SnSi2 (space group P2/m), N substituting for Si (site 2 of 4), 1 in 16 by hybrid DFT (HSE06) (remark: doubtful: it includes the strain energy of another functional's geometry) => substitution energy 1.51 eV
LaCo2Ga5(100) surface (space group Immm, orthorhombic), 6.0 Å film by hybrid DFT (HSE06) => work function 4.06 eV
HfNbCuSi2 (space group C2/m, monoclinic), tantalum dopant on a niobium site (Ta_Nb), 1 in 6 by hybrid DFT (HSE06) => density of states within about 0.4 eV of the Fermi level 0.194 states/eV per atom
cadmium(II) oxide (space group P3m1, trigonal), zinc dopant on a cadmium site (Zn_Cd) (site 2 of 6), 1 in 24 by hybrid DFT (HSE06) => calculated widest gap near the Fermi level 1.065 eV, calculated gap between filled and empty levels 1.065 eV; vs measured: undoped CdO (phase not stated): band gap = 0.84 eV (100 K, indirect, thermoreflectance)
Li2BaSrBi2 (space group P-3m1, trigonal) by PET-OMat-S (machine-learned potential) => shear modulus (Hill average) 18.99 GPa, Young's modulus (Hill average) 45.94 GPa, elastic constant C11 60.01 GPa, elastic constant C12 10.14 GPa, elastic constant C13 18.82 GPa, elastic constant C33 29.84 GPa
In3Ga4P3As4 (space group R3m, rhombohedral), cadmium dopant on an indium site (Cd_In) (next to 4 As), 1 in 9 by hybrid DFT (HSE06) => calculated widest gap near the Fermi level 0.442 eV, calculated gap between filled and empty levels 0.000 eV
Pb4Sn2S3Te3 (space group P3m1, trigonal), gallium dopant on a tin site (Ga_Sn) (next to 3 S and 3 Te), 1 in 6 by hybrid DFT (HSE06) => calculated widest gap near the Fermi level 0.386 eV, calculated gap between filled and empty levels 0.000 eV
Fr2NiHF3 (space group Fmm2, orthorhombic) by DFT (r2SCAN) => mean electron mass 2.36 m_e
GeCu2O4 (space group Fddd, orthorhombic) by hybrid DFT (HSE06) (remark: not the ground state) => largest spin moment on one atom 0.761 μB; vs measured: GeCu2O4 (I41/amd): ordered moment = 0.89 μB (for Cu, 2 K, neutron powder diffraction)
BaMgAg (space group I4/mmm, tetragonal), neutral silver-site vacancy (V_Ag), 30-atom cell by DFT (r2SCAN) => density of states within about 0.4 eV of the Fermi level 0.750 states/eV per atom
BeTe (space group F-43m), Ir substituting for Be, 1 in 27 by DFT (PBEsol) (remark: doubtful: the moment doesn't fit the electron count, so bands are partly filled on this k-mesh) => net spin moment of the cell 1.25 μB, largest spin moment on one atom 0.485 μB
Ag3Cu2Al3 (space group P3m1), neutral Cu-on-Al antisite (next to 3 Ag and 9 Al), 32-atom cell, from the pure elements by DFT (PBEsol) => defect formation energy -0.17 eV
Hf4NbMoC6 (space group Amm2, orthorhombic) by DFT (r2SCAN) => energy of formation -0.67 eV/atom
V3C2Si (space group P6_3/mmc, hexagonal), aluminum dopant on a silicon site (Al_Si), 1 in 8 by r2SCAN+SOC => substitution energy -0.26 eV
Cu3P2O8 (space group R3, rhombohedral), neutral phosphorus-site vacancy (V_P) (site 1 of 2), 26-atom cell by DFT (r2SCAN) (remark: not the ground state) => net spin moment of the cell 7 μB, largest spin moment on one atom 0.741 μB
Ta5VRhNi (space group Pmm2, orthorhombic) by DFT (r2SCAN) => transverse speed of sound in a polycrystal 2.703 km/s, elastic Debye temperature 356.2 K